| crystal | symmetry | case | method | average volume per atom [Å3/atom] | measured |
|---|---|---|---|---|---|
| F<sub>6</sub>NiTc | #102 | - | r2SCAN | 12.6 | - |
| BClSc<sub>2</sub> | #166 | - | r2SCAN+rVV10 | 17.3 | - |
| As<sub>2</sub>Rb<sub>2</sub>Si | #72 | - | r2SCAN+rVV10 | 31.7 | - |
| BaCsP | #216 | - | r2SCAN | 41.9 | - |
| Cs4S | P63/mmc | - | PBE | 90.5 | - |
| layered Li<sub>2</sub>MnO<sub>3</sub> | - | - | r2SCAN+U+rVV10 | 8.1 | volume 8.32 Å³/atom (diffraction) |
| KrO<sub>4</sub>Pb<sub>2</sub>Th | #123 | - | r2SCAN+rVV10 | 21.6 | - |
| Cl<sub>2</sub>CuLi<sub>4</sub>N | #71 | - | HSE06 | 15.6 | - |
| CuS<sub>2</sub>Tl | #33 | - | PBE | 23.1 | CuS2Tl (I-42d): volume 21.87 Å³/atom (diffraction) |
| AgSeTl | #62 | - | PBE | 25.4 | volume 25.11 Å³/atom (diffraction) |
| LaNaO<sub>6</sub>Zr<sub>2</sub> | #146 | - | r2SCAN+rVV10 | 13.5 | - |
| Bi<sub>2</sub>I<sub>3</sub>O<sub>4</sub>Tl<sub>3</sub> | #123 | - | r2SCAN+rVV10 | 23.8 | - |
| pyroxene CaGe<sub>2</sub>MnO<sub>6</sub> | - | - | r2SCAN | 12.4 | - |
| Ba<sub>3</sub>Cl<sub>2</sub>Ge | #70 | no spin | HSEsol | 35.9 | - |
| Ge<sub>3</sub>IrLa | #107 | - | PBE | 20.4 | - |
| Al<sub>2</sub>BaTe<sub>4</sub> | #125 | - | r2SCAN+rVV10 | 35.0 | volume 34.77 Å³/atom (diffraction) |
| CsSrTaO4 | Cmcm | - | HSE06 | 16.5 | - |
| Ag2RuCe | P4/nmm, tetragonal | - | PBE | 19.7 | - |
| Li<sub>2</sub>NaPS<sub>4</sub> | #111 | - | HSE06 | 30.6 | - |
| Lu<sub>2</sub>O<sub>2</sub>Se | #164 | - | HSE06 | 16.3 | - |
| Cl<sub>6</sub>Li<sub>2</sub>Zr | #148 | - | r2SCAN+rVV10 | 22.3 | - |
| AlCa<sub>2</sub>O<sub>6</sub>V | #148 | - | r2SCAN | 10.3 | - |
| Cs<sub>5</sub>K<sub>5</sub>Se<sub>3</sub>Te<sub>2</sub> | #160 | - | PBE | 48.8 | - |
| Mg2SiS4 | I-42m | - | r2SCANh | 23.4 | - |